1. C₃H₂₀N₄O₁₀ in Fmm2, #42: r2SCAN+D3(BJ) volume per atom 7.8 Å3/atom; vs measured: volume 8.10 Å³/atom (diffraction)
2. Cd-Ir-Sn compound CdIrSn₂ in Cmcm, #63: PET-OMat-S (machine-learned potential) volume per atom 21.6 Å3/atom
3. Ag₂SnSTe₂ in P3m1, #156: r2SCAN-L volume per atom 24.6 Å3/atom
4. C₈H₁₂O₄ in P-1, #2: rVV10 volume per atom 7.9 Å3/atom; vs measured: volume 8.54 Å³/atom (298 K, diffraction)
5. tetragonal Cr₂B: SevenNet-0 (machine-learned potential) volume per atom 9.4 Å3/atom; vs measured: volume 9.67 Å³/atom (diffraction)
6. titanium indium nitride (Ti₆In₂N) in P-3m1, #164: PET-OMat-S (machine-learned potential) volume per atom 16.4 Å3/atom
7. Hf-Ag-Zn compound HfAg₄Zn in F-43m, #216: SOGGA volume per atom 17.4 Å3/atom
8. Co-Pd-Cu compound Co₂Pd₂Cu₃ in Imm2, #44, uniaxial strain ∥ [100]: +2%: r2SCAN meta-GGA volume per atom 12.7 Å3/atom
9. Ir2HgGa in Fm-3m: PET-MAD-S 1.6 (machine-learned potential) volume per atom 15.6 Å3/atom
10. scandium aluminum germanide (Sc₄Al₃Ge) in Pmm2, #25: MACE-MPA-0 (machine-learned potential) volume per atom 20.4 Å3/atom
11. cadmium tin sulfide (CdSn₂S₃) in I4/mmm, #139: DFT (PBEsol) volume per atom 22.6 Å3/atom
12. Zr-Au-Al-Ga compound Zr₄Au₄AlGa₃ in P-43m, #215, uniaxial strain ∥ [001]: +2%: r2SCAN meta-GGA volume per atom 20.7 Å3/atom
13. WAs2 in Cmc21, -1.5% uniaxial strain along [001]: DFT (PBEsol) volume per atom 16.7 Å3/atom
14. WN in P63mc: DFT (PBEsol) volume per atom 10.0 Å3/atom; vs measured: WN (P-6m2): volume 10.23 Å³/atom (diffraction)
15. Ta-Nb compound Ta₂Nb₇ in C2/m, #12, at 2 GPa: DFT (PBEsol) volume per atom 17.4 Å3/atom
16. Ba₃Ta₂O₃S₄ in P6₃, #173: HSE06 hybrid DFT volume per atom 23.3 Å3/atom